Simulation summary

| formula | symmetry | case | functional | remark | calculated lowest direct bandgap [eV] | experiment |
|---|---|---|---|---|---|---|
| Cu₂HgSiSeTe₃ | Cm, monoclinic | (100) biaxial strain, ε = +3% | hybrid DFT (HSE06) | - | 0.556 | - |
| BiAs₂InSe₂Te₄ | Pm, monoclinic | (001) biaxial strain, ε = -3% | sX-LDA | doubtful: the gap is so narrow that the bands may be crossed or inverted | 0.138 | - |
| SnGeO₄ | Cmmm, orthorhombic | (100) biaxial strain, ε = +1.2% | hybrid DFT (HSE06) | - | 2.710 | - |
| C₂₂F₁₄ | C2/m, monoclinic | 2 GPa | optPBE-vdW | - | 2.152 | C22F14 (P21/c): band gap 2.5 eV (film, 10 nm) |
| TlYbF₃ | Pm3̄m, cubic | - | MS1 | 4f levels left out | 4.690 | - |
| CdCl₂ | - | atomically thin sheet | DFT (PBEsol) | - | 3.989 | - |
| CsBrI₆ | C2/m, monoclinic | - | hybrid DFT (HSE06) | - | 1.836 | - |
| GaAl₃BP₅ | R3m, rhombohedral | (101̄0) biaxial strain, ε = -1% | GW (G0W0 from PBEsol) | - | 1.724 | - |